Simulation summary

MgZn2O3 (space group P-4m2) was studied in DFT-r2SCAN, where its mass per unit volume equals 4.758 g/cc, its mean nearest-neighbour distance equals 1.970 Å, its unit-cell parameter a equals 3.228 Å, its c lattice constant equals 13.60 Å and its O-site bond length averaged over the 4 nearest neighbours equals 1.972 Å.

Within DFT (LDA), Ba2Au (space group Fm-3m) is found to have a mean atomic volume of 38.2 Å³/atom.

BiIn2SbTe6 (space group Pm) was studied in DFT (LDA), where its ΔEf equals -0.22 eV/atom.

zincblende beryllium selenide (pressure: 10 GPa) was studied in DFT-r2SCAN (remark: without LO-TO splitting), where its top zone-centre optical mode equals 572 cm-1. Experiment gives BeSe (F-43m) a highest zone-centre phonon of 501 cm⁻¹ (film, Raman scattering).

Within DFT-r2SCAN, Sr5SSe4 (space group I4/mmm) (at 1 GPa) is found to have a mean atomic volume of 29.6 Å³/atom.

Zr2TiPt (space group P4/mmm) was studied in DFT-r2SCAN, where its electronic density of states near the Fermi level (within about 0.2 eV) equals 0.888 states/eV per atom and its average vF equals 3.502 10⁵ m/s.

Within DFT-PBEsol, ZrRu2Ge (space group P4/mmm) is found to have a ΔEf of -0.56 eV/atom.

Within DFT-PBEsol, MgPdNiIn (space group F-43m) is found to have a frequency of the lowest Γ-point optical mode (negative values denote imaginary frequencies) of 119.0 cm-1, an electron-phonon coupling constant λ of 0.319 and an electronic mean free path ℓ at room temperature of 14.03 nm.

Within DFT-PBEsol, L12 TiPd3 (uniaxially strained by +1.5% along [111]) is found to have a strain energy of 3.125 meV atom⁻¹ and an applied uniaxial stress (σ > 0 for tension) of 4.570 GPa.

Within DFT-PBEsol, La2Rh2Ag (space group P2/m) (under biaxial strain of +2.4% in the (001) plane, other dimensions fixed) (remark: doubtful: it relaxed to a cell whose proportions differ from the given one's by over 8%) is found to have a frequency of the lowest Γ-point optical mode (negative values denote imaginary frequencies) of 43.24 cm-1.

Sr4Sb3AsH4 (space group Cm) was studied in DFT-PBEsol, where its vt (polycrystal) equals 1.912 km/s and its Debye temperature (elastic) equals 219.4 K.

Within MACE-MPA-0 (machine-learned potential), Al2NP (space group Pmm2) is found to have a compression modulus of 116 GPa.

Zr3MnO (space group Pm-3m) (uniaxially strained by -1% along [110]) was studied in DFT-PBEsol (remark: without LO-TO splitting), where its top zone-centre optical mode equals 566 cm-1.

Within HSE12, Zr2Fe2Al (space group Immm) (uniaxially strained by +1.5% along [100]) is found to have an electronic density of states near the Fermi level (within about 0.2 eV) of 0.402 states/eV per atom, a strain energy of 1.821 meV atom⁻¹ and an applied uniaxial stress (σ > 0 for tension) of 2.587 GPa.

Within DFT-r2SCAN, ZrTiPt2Si2 (space group P-4m2) is found to have a mean atomic volume of 17.9 Å³/atom.

Pt3Ni2Ag (space group P4/mmm) was studied in EAM (force field), where its compression modulus equals 187 GPa.

ordered CaSn0.5Ge0.5Se2 (space group P2/m) (under biaxial strain of -1.5% in the (001) plane) was studied in DFT-HSE06, where its frequency of the lowest Γ-point optical mode (negative values denote imaginary frequencies) equals -33.63 cm-1.

ordered In0.2Al0.8P0.8Sb0.2 (space group R3m) (uniaxially strained by -3% along [11-20]) was studied in M08-HX, where its computed bandgap equals 2.45 eV.

NaZn2AlS4 (space group I-42m) was studied in DFT-r2SCAN, where its ε(0) equals 7.6.

Within r2SCAN+rVV10, NaMnSb (space group P4/nmm) (uniaxially strained by -0.5% along [100]) is found to have a magnetization M of 0.00 Bohr magnetons per atom.

Within PET-OMat-S (machine-learned potential), InAl4SbAs4 (space group Imm2) is found to have a mean atomic volume of 25.9 Å³/atom.

Within DFT-r2SCAN, BaAlGaO4 (space group P1) is found to have a Debye temperature (elastic) of 387.9 K.

Within DFT-PBEsol, TaNbCo3Cu (space group R3m) (under biaxial strain of +3% in the (0001) plane, other dimensions fixed) is found to have an electronic density of states near the Fermi level (within about 0.2 eV) of 1.199 states/eV per atom, a strain energy of 37.22 meV atom⁻¹ and an avg. in-plane stress (+ = tension) of 14.79 GPa.

Within DFT-r2SCAN, Ca2Cu2PAs (space group P-6m2) (-1.6% uniaxial strain along [1-100]) is found to have a unit-cell parameter a of 4.041 Å, a c lattice constant of 7.957 Å, a mass per unit volume of 4.577 g/cc, a mean nearest-neighbour distance of 2.566 Å, a d_min(P–first shell) of 2.329 Å and a longest P–X distance (X = first-shell neighbor) of 2.352 Å.